BaSbO$_{3}$ in No. 12 | DFT-LDA (remark: doubtful: it includes the strain energy of another functional's geometry) | energy of formation -2.36 eV/atom
MnRuP in No. 189 | hybrid DFT (HSE06) (remark: not the ground state) | density of states within about 0.2 eV of the Fermi level 0.132 states/eV per atom | spin polarisation near the Fermi level -36.58 % | largest spin moment on one atom 4.129 μB
C3H20N4O10 in Fmm2 | SevenNet-l3i5+D3(BJ) (machine-learned potential) | energy of formation -0.92 eV/atom
Sr2Ta2O7 in C2/m | DFT (r2SCAN) | density 5.464 g/cm³ | mean distance to the nearest neighbour 1.974 Å | lattice constant a 6.834 Å | lattice constant b 10.38 Å | lattice constant c 5.688 Å | β of the conventional cell 102.0 °
TiIr in Pm-3m | vdW-DF-cx | theoretical band gap 0.00 eV; vs measured: TiIr (phase not stated): band gap = 0 eV (a metal, no gap)
3R-CuScO$_{2}$ | DFT (PBEsol) | bulk modulus 148 GPa
KNaNb2O6 in Cm | DFT (PBEsol) | elastic Debye temperature 520.7 K; vs measured: KNaNb2O6 (alloy, Amm2): Debye temperature = 513.1 K (from elastic constants, ultrasonic interferometry at 2.7-10.8 GPa)
In$_{3}$AlAs$_{2}$Sb$_{2}$ in No. 156 | DFT (r2SCAN) | energy of formation -0.29 eV/atom
SrMnTeO$_{6}$ in No. 149 | DFT (r2SCAN) | mean electron mass 1.05 m_e
Sr$_{2}$Pd$_{3}$CdBi$_{4}$ in No. 115 | DFT (r2SCAN) (remark: doubtful) | density of states within about 0.2 eV of the Fermi level 0.312 states/eV per atom
MgMo$_{5}$Se$_{8}$ in No. 216 | DFT (PBEsol) | volume 21.1 Å³/atom
AuAlSe$_{2}$ in No. 166 | r²SCAN+SOC (remark: doubtful) | mean electron mass 0.31 m_e